formula, symmetry, case, theory, remark, result, lab value
ZrN, F-43m, -, optB88-vdW, -, mean atomic volume 15.5 Å^3/atom, ZrN (Fm-3m): volume = 11.99 Å³/atom (diffraction)
In2GeSiO7, Pm, -, GGA-PBE, -, density 5.210 g/cm^3; mean distance to the closest neighbouring atom 1.770 Å; a-axis length 5.105 Å; lattice parameter b 7.779 Å, -
InVO4, Cmmm, in the GaVO4 lattice, GGA-PBE, -, hole effective mass (harmonic mean over directions) 1.723 m_e, -
Li8SiO6, P6_3cm, -, MACE-MPA-0+D3(BJ) (machine-learned potential), -, ΔEf -2.37 eV atom⁻¹, -
ZrSi3O8, R3m, -, DFT-LDA, -, density 2.136 g/cm^3; mean distance to the closest neighbouring atom 1.634 Å; a-axis length 5.414 Å; lattice parameter c 27.88 Å; average nearest-neighbor distance at the 4-coordinate Zr site 1.911 Å, -
K2GeBr6, Fm-3m, -, LAK, doubtful: it includes the strain energy of another functional's geometry, ΔEf -1.35 eV atom⁻¹, -
cubic Cs2AgInCl6, -, -2% [111] uniaxial strain, GGA-PBEsol, doubtful, low-frequency dielectric constant 9.8, -
Ca3BaO, Pm-3m, -, GGA-PBEsol, -, lowest Γ-point phonon frequency excluding acoustic modes (imaginary reported as negative) -175.0 1/cm, -
CdZnSnO4, Pmma, +1.6% biaxial strain parallel to (001), GGA-PBE, -, energy difference ΔE with respect to the unstrained lattice 3.572 meV/atom; half-trace of the in-plane stress tensor (compression negative) 2.728 GPa, -
Ag2Cr9O19, C2/m, -, PBE+U, -, net magnetization 0.60 μB/atom, -
Cd3MnTe4, Pmm2, -, r²SCAN+rVV10, -, hole effective mass (harmonic mean over directions) 0.291 m_e; maximum site-projected spin moment 4.393 μ_B, -
Co2Ni2GeSi3, Pm, -, GGA-PBEsol, -, N(E) within ~0.2 eV of EF 0.335 states/eV per atom, -
CdP4, P2_1/c, -, LDA (VWN), -, computed band gap Eg 0.35 eV, band gap = 0.91 eV
Al2B2N3As, Pmm2, at p = 4 GPa, rVV10, -, electron band mass 0.25 m_e, -
Al2NP, P3m1, -2% biaxial strain parallel to (0001), PET-MAD-S 1.6 (machine-learned potential), without LO-TO splitting, ω_max(Γ) 672 1/cm, -
MgZnF4, P-421m, "+3% biaxial strain in the (001) plane, other dimensions held", GGA-PBE, -, mean distance to the closest neighbouring atom 2.045 Å; minimum first-shell distance around F 2.036 Å; longest F bond length in the first coordination shell 2.129 Å, -
zinc-blende InP, F-43m, +2% biaxial strain in the (001) plane, PET-OMat-S+D3(BJ) (machine-learned potential), -, energy difference ΔE with respect to the unstrained lattice 4.900 meV/atom; half-trace of the in-plane stress tensor (compression negative) 1.541 GPa, -
zinc blende Si0.5Ge0.5, F-43m, -, PBE0@PBE, -, computed minimum direct band gap 3.148 eV, -
ordered In0.25Ga0.75Te, P3m1, -, HSE06@PBE, -, computed band gap Eg 0.63 eV, -
CrMn2Se3, C2/m, -, r²SCAN, -, net magnetization 0.17 μB/atom, -
BiAsPI, P3m1, at 0.5 GPa, GGA-PBEsol, -, a-axis length 3.822 Å; lattice parameter c 24.53 Å; density 7.091 g/cm^3; mean distance to the closest neighbouring atom 2.812 Å; minimum first-shell distance around I 3.148 Å; longest I bond length in the first coordination shell 3.822 Å, -
ordered Ge0.25Si0.75, P2/m, -, PET-OMAD-S (machine-learned potential), -, ΔEf 0.01 eV atom⁻¹, -
PbZn2N2, P-3m1, -, PET-OMAD-S (machine-learned potential), -, lowest Γ-point phonon frequency excluding acoustic modes (imaginary reported as negative) -88.19 1/cm, -
CsCl-type NiAl, -, shear strain of +4.5% between the [110] and [001] directions, GGA-PBE, -, N(E) within ~0.2 eV of EF 0.414 states/eV per atom; average band velocity magnitude at EF 7.259 10⁵ m/s; energy difference ΔE with respect to the unstrained lattice 9.247 meV/atom; τ_shear 5.525 GPa, -
GaN, P-6m2, -, GW (G₀W₀@PBEsol), -, computed band gap Eg 2.43 eV, GaN (P63mc): band gap = 3.44 eV (direct)
Ti3VO8, P-4m2, -, LAK, -, net magnetization 0.08 μB/atom, -
GaB3As4, R3m, -, PET-OMat-S (machine-learned potential), -, mean atomic volume 16.1 Å^3/atom, -
AlTaO4, C2/m, +3% [010] uniaxial strain, PET-MAD-S 1.6 (machine-learned potential), -, energy difference ΔE with respect to the unstrained lattice 9.399 meV/atom; uniaxial tensile stress (negative in compression) 8.497 GPa, -
InGa2AsSb2, I-4m2, -0.5% uniaxial strain along [100], r²SCAN, -, lattice parameter c 18.47 Å; density 5.530 g/cm^3; mean distance to the closest neighbouring atom 2.613 Å; minimum first-shell distance around In 2.781 Å; longest In bond length in the first coordination shell 2.782 Å, -
ordered W0.5Mo0.5O2, P-6m2, +2% biaxial strain parallel to (0001), LDA (VWN), doubtful: the gap is so narrow that the bands may be crossed or inverted, computed band gap Eg 0.05 eV, -
ordered Ba0.5Sr0.5O, Imma, C2/m ordering, GGA-PBEsol, -, mean atomic volume 19.5 Å^3/atom, -
ordered Si0.5Sn0.5, P6_3mc, -, DFT-LDA, -, lowest Γ-point phonon frequency excluding acoustic modes (imaginary reported as negative) 50.80 1/cm, -